Simulation summary

Calculations on Pd$_{3}$BrCl$_{5}$ (No. 2) with r²SCAN+rVV10 yield a cell volume per atom of 23 Å³/atom.
With r2SCAN, we obtain for Eu$_{2}$AlUO$_{6}$ (No. 225) a cell volume per atom of 13 Å³/atom.
With r²SCAN+rVV10, we obtain for K$_{2}$BeP$_{2}$ (No. 62) a cell volume per atom of 23 Å³/atom.
Calculations on Cs$_{2}$SnO$_{3}$ (No. 63) with r2SCAN yield a cell volume per atom of 21 Å³/atom.
With r²SCAN+rVV10, we obtain for Rb$_{3}$Ca$_{2}$Br$_{7}$ (No. 139) a cell volume per atom of 37 Å³/atom.
Calculations on Sr$_{2}$MnRhO$_{6}$ (No. 14) with r2SCAN yield a cell volume per atom of 12 Å³/atom.
Calculations on TiTa$_{2}$N$_{2}$ (No. 166) with r2SCAN yield a cell volume per atom of 12 Å³/atom.
With r²SCAN+D3, we obtain for Cu$_{3}$I$_{4}$ (No. 215) a cell volume per atom of 29 Å³/atom.
Calculations on Dy$_{3}$AgC (No. 221) with r²SCAN+rVV10 yield a cell volume per atom of 23 Å³/atom.
With r2SCAN, we obtain for CeZrAs$_{4}$ (No. 26) a cell volume per atom of 21 Å³/atom.
Calculations on Sr$_{2}$Ag$_{3}$Si$_{5}$ (No. 115) with PBE yield a cell volume per atom of 20 Å³/atom.
With PBE, we obtain for CrTiO4 (Cmmm) a cell volume per atom of 10 Å³/atom.
Calculations on Li$_{4}$ScOsO$_{6}$ (No. 12) with r2SCAN yield a cell volume per atom of 9 Å³/atom.
With HSE06, we obtain for NaBC$_{2}$O$_{6}$ (No. 115) a cell volume per atom of 11 Å³/atom.
With r²SCAN+rVV10, we obtain for NiAs-type CoSe (No. 194) a cell volume per atom of 15 Å³/atom. In the lab, it shows a volume of 15.12 Å³/atom (diffraction).
Calculations on NaSrP (No. 194) with r2SCAN yield a cell volume per atom of 25 Å³/atom.
With r²SCAN+rVV10, we obtain for YScS$_{3}$ (No. 62) a cell volume per atom of 21 Å³/atom.
Calculations on La$_{2}$CoCrO$_{6}$ (No. 14) with PBE yield a cell volume per atom of 12 Å³/atom.
With PBE, we obtain for K$_{2}$PdO$_{2}$ (No. 71) a cell volume per atom of 17 Å³/atom.
With r²SCAN+rVV10, we obtain for PtO$_{2}$ (No. 14) a cell volume per atom of 10 Å³/atom.
Calculations on (SeS$_{7}$)$_{2}$(I$_{2}$) (No. 2) with r²SCAN+D4 yield a cell volume per atom of 30 Å³/atom.
Calculations on NaTiSi$_{2}$O$_{6}$ (No. 15) with PBE yield a cell volume per atom of 11 Å³/atom. Measurements on NaTiSi2O6 (C2/c) find a volume of 10.93 Å³/atom (220 K, diffraction).
With HSE06, we obtain for Li2PdO2 (Immm) a cell volume per atom of 10 Å³/atom. Experimentally, Li2PdO2 (Immm) has a volume of 10.41 Å³/atom (diffraction).
Calculations on Na$_{4}$CuNi$_{3}$O$_{8}$ (No. 12) with r²SCAN+U yield a cell volume per atom of 10 Å³/atom.